Crystal; Symmetry; Case; Functional; Atomic volume [A^3/atom]; measured
Mg4CdTe5; R3m; -; PBE+D3(BJ); 34; -
monoclinic Co-Pt-Ni compound CoPt2Ni3; Cm; (100) biaxial strain, ε = +1.6%; MACE-MPA-0 (machine-learned potential); 13; -
rhombohedral lithium tantalum niobium oxide Li2TaNbO6; R3; at a pressure of 8 GPa; PBEsol; 10; -
orthorhombic Ba-Zr-Ni-Sn compound BaZrNi8Sn2; Cmmm; uniaxial strain ∥ [100]: -0.75%; MACE-MPA-0 (machine-learned potential); 16; -
monoclinic indium gallium nitride In3GaN4; Pm; -; PBEsol+D3(BJ); 14; -
half-Heusler ScNiBi; F-43m; -; PBE; 20; -
orthorhombic tungsten molybdenum silicide W2MoSi6; C222; (100) biaxial strain, ε = +2.4%; PBE; 14; -
WC-type molybdenum mononitride; P-6m2; uniaxial strain ∥ [1-100]: +1%; LDA; 10; unstrained MoN (P63mc): volume = 10.01 Å³/atom (diffraction)